DFT results

## VCu3 [Pm-3m]
HISS results
calculated bandgap energy: 0.00 eV

## HgSc2Se2Te2 [C2], -1.5% biaxial strain in the (001) plane
LDA results
calculated bandgap energy: 0.89 eV

## AsBi₄Ga₄In [R3m], with the lattice vectors of InGa₄AsSb₄
HSE06 results
calculated bandgap energy: 0.00 eV

## Cs3RbAu2Sb2 [Pm]
vdW-DF-cx results
calculated bandgap energy: 1.07 eV

## AlCu₂S₃SeTl [P1]
HSE06 results
calculated bandgap energy: 1.18 eV

## AlMo₂Rh [Cmmm], with the lattice vectors of Mo₂IrRh
HISS results
calculated bandgap energy: 0.00 eV

## Ba₂HfP₄Zr [P2/m]
PBEsol results
calculated bandgap energy: 0.00 eV

## B1 BaTe
HSE06 results
calculated bandgap energy: 2.23 eV

## hexagonal ILiO₃, at 2.5 GPa
RS-DDH results
calculated bandgap energy: 5.71 eV
experimental value: ILiO3 (P63) at ambient pressure: band gap = 4.43 eV (experimental indirect gap at room temperature)

## Sc₄SnTe₇ [P-3m1]
HSE06 results
calculated bandgap energy: 0.65 eV

## BaMn2Sb2 [I4/mmm], +2% uniaxial strain along [100]
PBEsol+DMFT results
remark: not the ground state
calculated bandgap energy: 0.00 eV
experimental value: unstrained BaMn2Sb2 (tetragonal ThCr2Si2-type, I4/mmm): band gap = 0.41 eV (four-probe electrical resistivity)

## CdHgS₃SeZn₂ [Amm2]
WC results
calculated bandgap energy: 0.48 eV

## SnSr₂ [Fm-3m]
HSE06 results
calculated bandgap energy: 0.92 eV

## 2H-TaS2 [P63/mmc], -1.5% biaxial strain in the (0001) plane
HSE06+D3(BJ) results
calculated bandgap energy: 0.00 eV

## K₂O₃S [P-3m1]
evGW0@PBEsol results
calculated bandgap energy: 7.95 eV

## Al₂CaPt₃ [P6/mmm]
HSE06 results
calculated bandgap energy: 0.00 eV

## RuV₃ [Cmcm], with the lattice vectors of Ti₃Ru
HSE06 results
calculated bandgap energy: 0.00 eV

## A-type O₃Y₂ [P-3m1]
rVV10 results
calculated bandgap energy: 4.09 eV
experimental value: O3Y2 (Ia-3): band gap = 5.6 eV (approximate value)

## Hf₂N₃Y [P-3m1]
PBEsol results
calculated bandgap energy: 0.00 eV

## PdNi2InSb [P3m1]
HSE06 results
calculated bandgap energy: 0.00 eV

## C54 Ge₂Ti [Fddd], uniaxial strain ∥ [001]: -1.5%, transverse dimensions constant
HSE06 results
calculated bandgap energy: 0.00 eV
experimental value: unstrained Ge2Ti (Fddd): band gap = 0 eV (metallic, no gap)

## Cu₂InS₃ScTe [P1]
HISS results
calculated bandgap energy: 2.55 eV

## BrIOSr₂ [C2/m]
HSE06 results
calculated bandgap energy: 4.77 eV

## Al₈CaCdO₁₄ [C2], uniaxial strain ∥ [010]: +0.75%
HSE06 results
calculated bandgap energy: 5.16 eV

## ordered Hf₀.₅Ti₀.₅V₂ [F-43m]
HISS+SOC results
calculated bandgap energy: 0.00 eV

## Al4PAsSb2 [Amm2]
HSE06 results
calculated bandgap energy: 1.29 eV

## ordered Mg₀.₇₅Hg₀.₂₅Se [R-3m]
HSE06 results
calculated bandgap energy: 0.91 eV

## CoNiZn2 [P4/mmm]
HSE03 results
calculated bandgap energy: 0.00 eV

## B₂BeC₂ [Pnnm]
LDA results
calculated bandgap energy: 1.23 eV

## Hf2PtS5Se [P3m1], +2% uniaxial strain along [1-100]
LDA results
calculated bandgap energy: 0.40 eV

## ordered W₀.₅Mo₀.₅Se₂ [Cm], at 6 GPa
HSE06+D3 results
calculated bandgap energy: 1.08 eV
experimental value: W0.5Mo0.5Se2 (monolayer, P63/mmc): optical gap = 1.57 eV (monolayer, 300 K, photoluminescence)

## HfZn₅ [Cmmm]
HISS results
calculated bandgap energy: 0.00 eV